CdHgTe2 (P-4m2, tetragonal) | GGA-PBEsol | volume per atom: 34.4 Å3/atom
tetragonal PdF2 | GGA-PBE | volume per atom: 14.1 Å3/atom; vs expt.: volume 13.64 Å³/atom (diffraction)
GeZrO4 (Cmmm, orthorhombic) | GGA-PBEsol | volume per atom: 11.1 Å3/atom; vs expt.: GeZrO4 (I41/a): volume 10.41 Å³/atom (diffraction)
GaAl3As2SbP (Pm, monoclinic) | PBE+D3 | volume per atom: 24.1 Å3/atom